Simulation summary

Q: What does LDA give for Bi2TiAlO6 (I4/m) (at 3 GPa)?
A: The lattice constant a is 5.301 Å, the lattice constant c is 7.790 Å, the density is 8.933 g/cm³, the mean distance to the nearest neighbour is 2.007 Å, the shortest distance from Ti to its first shell of neighbours is 1.949 Å and the longest distance from Ti to its first shell of neighbours is 1.982 Å.

Q: What does PBE+D3(BJ) give for ordered GaTe0.5Se0.5 (P-3m1) (+3.6% biaxial strain in the (0001) plane)?
A: The lattice constant a is 4.075 Å, the lattice constant c is 31.78 Å, the density is 5.029 g/cm³, the mean distance to the nearest neighbour is 2.541 Å, the shortest distance from Te to its first shell of neighbours is 2.676 Å and the longest distance from Te to its first shell of neighbours is 2.678 Å.

Q: What does GGA-PBEsol give for TaNbO5 (Pm) (-1% uniaxial strain along [100])?
A: The lattice constant a is 3.802 Å, the lattice constant b is 3.858 Å, the lattice constant c is 6.801 Å, the density is 6.119 g/cm³, the mean distance to the nearest neighbour is 1.922 Å and the shortest distance from Ta to its first shell of neighbours is 1.929 Å.

Task: estimate the GGA-PBEsol result for Sb2O3 (Pccn) (+0.5% biaxial strain in the (010) plane).
Answer: lattice constant a 4.954 Å, lattice constant b 12.34 Å, lattice constant c 5.435 Å, density 5.826 g/cm³, mean distance to the nearest neighbour 2.022 Å and shortest distance from Sb to its first shell of neighbours 2.012 Å
As measured, Sb2O3 (beta, orthorhombic valentinite, Pccn) has a = 4.891, b = 12.43, c = 5.406 Å (20 K, powder neutron diffraction, on the paper's own axes). As measured, unstrained Sb2O3 (valentinite, Pccn) has a density of 5.76 g/cm³.

Task: estimate the r²SCAN result for Ga2PdLi (Fm-3m).
Answer: lattice constant a 6.114 Å, density 7.348 g/cm³ and mean distance to the nearest neighbour 2.647 Å
As measured, it has a = 6.055 Å (diffraction).

Task: estimate the GGA-PBEsol result for NiCoRuSi6 (Imm2).
Answer: lattice constant a 3.787 Å, lattice constant b 5.529 Å, lattice constant c 11.48 Å, density 5.348 g/cm³ and mean distance to the nearest neighbour 2.318 Å

Q: What does r²SCAN give for InAlScYN4 (Cm) (+2.4% uniaxial strain along [001])?
A: The lattice constant a is 10.55 Å, the lattice constant b is 3.149 Å, the lattice constant c is 5.922 Å, the density is 5.621 g/cm³, the mean distance to the nearest neighbour is 2.127 Å and the shortest distance from Al to its first shell of neighbours is 1.916 Å.

Q: What does PBE+U give for Ca5Co3Ge4O16 (P-1)?
A: The lattice constant a is 5.116 Å, the lattice constant b is 6.539 Å and the lattice constant c is 11.42 Å.

Q: What does GGA-PBE give for NiCoZnSi (F-43m) (at 6 GPa)?
A: The lattice constant a is 5.649 Å, the density is 7.780 g/cm³ and the mean distance to the nearest neighbour is 2.446 Å.

Task: estimate the PBE+U result for Fe2KO3 (C2/m).
Answer: lattice constant a 10.38 Å, lattice constant b 6.139 Å, lattice constant c 7.153 Å and β of the conventional cell 118.4 °

Q: What does GGA-PBE give for Sn3TiS7Te (R3m) (+0.75% biaxial strain in the (0001) plane)?
A: The lattice constant a is 7.742 Å, the lattice constant c is 17.41 Å, the density is 4.168 g/cm³, the mean distance to the nearest neighbour is 2.555 Å, the shortest distance from Te to its first shell of neighbours is 2.928 Å and the longest distance from Te to its first shell of neighbours is 2.928 Å.

Q: What does GGA-PBEsol give for Ga3N2P (P63mc) (at 3 GPa)?
A: The lattice constant a is 3.357 Å, the lattice constant c is 16.82 Å, the density is 5.424 g/cm³, the mean distance to the nearest neighbour is 2.001 Å, the shortest distance from P to its first shell of neighbours is 2.213 Å and the longest distance from P to its first shell of neighbours is 2.333 Å.

Task: estimate the GGA-PBE result for Cd2Zn3Se4Te (Imm2) (-3% biaxial strain in the (001) plane).
Answer: lattice constant a 4.102 Å, lattice constant b 4.121 Å, lattice constant c 31.27 Å, density 5.430 g/cm³, mean distance to the nearest neighbour 2.554 Å and shortest distance from Cd to its first shell of neighbours 2.655 Å

Q: What does rev-vdW-DF2 give for W2S3Te (P3m1) (+0.5% uniaxial strain along [1-100])?
A: The lattice constant a is 3.267 Å, the lattice constant c is 12.81 Å, the density is 8.322 g/cm³, the mean distance to the nearest neighbour is 2.477 Å, the shortest distance from Te to its first shell of neighbours is 2.716 Å and the longest distance from Te to its first shell of neighbours is 2.719 Å.

Q: What does GGA-PBE give for Ca2WN2 (C2/m) (-1.5% biaxial strain in the (100) plane)?
A: The lattice constant a is 11.03 Å, the lattice constant b is 5.091 Å, the lattice constant c is 6.512 Å, the density is 5.916 g/cm³, the mean distance to the nearest neighbour is 2.121 Å and the shortest distance from Ca to its first shell of neighbours is 2.372 Å.

Task: estimate the GGA-PBE result for Ir5V3C2 (P4/mbm).
Answer: lattice constant a 9.591 Å and lattice constant c 2.767 Å